DFT results

In2GaAlP4 [Cm] / MACE-MPA-0 (machine-learned potential) / volume 23.6 Å³/atom
CuMn2BiSe4 [Cm], -2% uniaxial strain along [010] / PBEsol / longest distance from Cu to its first shell of neighbours 2.427 Å / mean transverse strain 0.697 %
MgLa2TiO6 [P21/c], -1.6% uniaxial strain along [100] / PBEsol / longest distance from La to its first shell of neighbours 2.761 Å / mean transverse strain 0.547 %
fluorite CeO2 / r2SCAN+rVV10 / volume 13.3 Å³/atom; vs experimental value: volume = 13.20 Å³/atom (diffraction)
Rb2Ni3TiF12 [R-3m] / PBE+U / largest spin moment on one atom 1.840 μB
rhombohedral LaFeO3 [R-3c], pressurized to 6 GPa / MS2 / largest spin moment on one atom 3.859 μB; vs experimental value: LaFeO3 (orthorhombic perovskite, Pnma) at ambient pressure: ordered moment = 4.6 μB (for Fe)
L11 PtCu [R-3m], -1% (0001) biaxial strain / BLYP / volume 14.8 Å³/atom
HfNbTiN3 [P3m1] / PET-OMat-S (machine-learned potential) / elastic constant C44 173.7 GPa / Poisson's ratio (Hill average) 0.293 / longitudinal speed of sound in a polycrystal 6.842 km/s / transverse speed of sound in a polycrystal 3.700 km/s / elastic Debye temperature 556.1 K
TiMoRu3Co3 [P4mm], pressurized to 6 GPa / PBEsol / volume 12.2 Å³/atom
ordered Ge0.2Sn0.8S0.4Te0.6 [I4mm], pressurized to 0.5 GPa / WC / volume 27.7 Å³/atom
K2Zn6O7 [P42/mnm], -0.8% (001) biaxial strain / r2SCAN / strain normal to the (001) plane 0.885 %
chalcopyrite CdSnAs2 [I-42d] / r2SCAN (remark: without LO-TO splitting) / top optical phonon 226 cm-1
CaSrSn2O6 [P4/mmm] / PBEsol (remark: doubtful) / hole mass (harmonic mean over directions) 0.999 m_e
Ca3TiCAs2 [P-6m2] / PBE (remark: not the ground state) / lattice constant a 3.810 Å / lattice constant c 12.95 Å / density 3.367 g/cm³ / mean distance to the nearest neighbour 2.629 Å / shortest distance from Ca to its first shell of neighbours 2.668 Å / longest distance from Ca to its first shell of neighbours 2.965 Å
ThPdSn [F-43m] / PBEsol / theoretical smallest direct gap 0.431 eV
ordered Si2.5Ge0.5N4 [Pm], +1% (001) biaxial strain / PET-OMat-S (machine-learned potential) / volume 11.1 Å³/atom
Sr2Pd2Mg [C2/c] / MACE-MPA-0 (machine-learned potential) / shear modulus (Hill average) 19.58 GPa / Young's modulus (Hill average) 50.37 GPa / Poisson's ratio (Hill average) 0.286 / longitudinal speed of sound in a polycrystal 3.553 km/s / transverse speed of sound in a polycrystal 1.944 km/s / elastic Debye temperature 216.7 K
S [P3221] / PBEsol / shear modulus (Hill average) 7.40 GPa / Young's modulus (Hill average) 18.68 GPa / elastic constant C11 8.66 GPa / elastic constant C12 3.43 GPa / elastic constant C13 9.22 GPa; vs experimental value: S (Fddd): Young's modulus = 19.5 GPa; S (amorphous, glassy): shear modulus = 2.1 GPa (273 K)
ScGe2SbTe5 [P3m1] / SCAN / mean electron mass 0.30 m_e
K6ZnTe4 [P63mc] / PBE+D3(BJ) / theoretical smallest direct gap 1.588 eV
ordered Mo0.5W0.5S2, freestanding sheet / PET-MAD-S 1.6+D3(BJ) (machine-learned potential) (remark: without LO-TO splitting) / top optical phonon 423 cm-1
ordered Hf0.5Zr0.25Ti0.25O2 [C222], +3.6% (001) biaxial strain / GW (G0W0@PBEsol) / theoretical smallest direct gap 4.929 eV
CoAl3 [P4/mmm] / PBEsol / energy of formation -0.28 eV/atom; vs experimental value: CoAl3 (phase not stated): formation enthalpy = -36.4 kcal/mol (298 K)
Ruddlesden–Popper Sr4Ti3O10 / PBE / theoretical smallest direct gap 2.175 eV
Ir7Pt [Cmmm], +2.4% biaxial strain in the (010) plane, other dimensions held / r2SCAN / density of states within about 0.2 eV of the Fermi level 1.074 states/eV per atom / energy relative to the unstrained cell 39.97 meV/atom / mean in-plane stress, positive in tension 17.36 GPa
Pt3Ge2 [Cmcm], uniaxial ε_[010] = +2.4%, ε⊥ = 0 / SevenNet-0 (machine-learned potential) / energy relative to the unstrained cell 6.060 meV/atom / uniaxial stress, positive in tension 4.683 GPa
SnGe2SiO8 [Cmmm] / PBEsol / lowest optical phonon at the zone centre (negative if imaginary) 147.8 cm⁻¹ / mean electronic relative permittivity 4.242 / long-wavelength refractive index (mean over directions) 2.060
B20 CoSi / GFN1-xTB (tight binding) / shear modulus (Hill average) 74.06 GPa / Young's modulus (Hill average) 197.2 GPa / elastic constant C11 316.3 GPa / elastic constant C12 134.2 GPa / elastic constant C44 64.49 GPa / Poisson's ratio (Hill average) 0.331; vs experimental value: C11 = 354.3 GPa (single crystal, 6.5 K, sound velocities), C12 = 131.3 GPa (single crystal, 300 K), C44 = 115.9 GPa (single crystal, 300 K)
Cs2ClBr [P4/mmm], +3.6% biaxial strain in the (001) plane / r2SCAN / theoretical smallest direct gap 5.171 eV
ordered AlAs0.2Sb0.8 [P4/mmm] / optB86b-vdW / theoretical band gap 0.00 eV
HfAgGa2 [P4/mmm], -3% (001) biaxial strain / r2SCAN (remark: doubtful) / energy relative to the unstrained cell 21.39 meV/atom
SrAl2ZrO6 [P4/mmm] / PBE / volume 10.3 Å³/atom